* Fe3Ge (Pm-3n): hybrid DFT (HSE06) volume 13 Å³ per atom; vs experiment: Fe3Ge (P63/mmc): volume 12.21 Å³/atom (diffraction)
* TiAu5 (Cmmm), at 15 GPa: DFT (PBEsol) volume 16 Å³ per atom
* In4BAs4Sb (R3m): PET-OMat-S (machine-learned potential) volume 28 Å³ per atom
* MgZrCu4 (F-43m): SevenNet-l3i5 (machine-learned potential) volume 15 Å³ per atom
* ordered Mg0.25Zn0.75S (P3m1): MS1 volume 21 Å³ per atom
* Na2LiTlI4 (Cmmm): r2SCAN+D3(BJ) volume 34 Å³ per atom
* V2Os (P-3m1): optB88-vdW volume 14 Å³ per atom
* Ti4ZnInN2 (P-6m2): TM volume 14 Å³ per atom
* open-framework Si (Si24): r2SCAN+rVV10 volume 22 Å³ per atom; vs experiment: Si (Fd-3m): volume 20.02 Å³/atom (diffraction)
* AlB3P2As2 (P3m1): hybrid DFT (HSE06) volume 15 Å³ per atom
* SnSe2O6 (P21/c): DFT (PBEsol) volume 15 Å³ per atom
* La2O3 (R-3): r2SCAN+rVV10 volume 19 Å³ per atom; vs experiment: La2O3 (Ia-3): volume 18.62 Å³/atom (diffraction)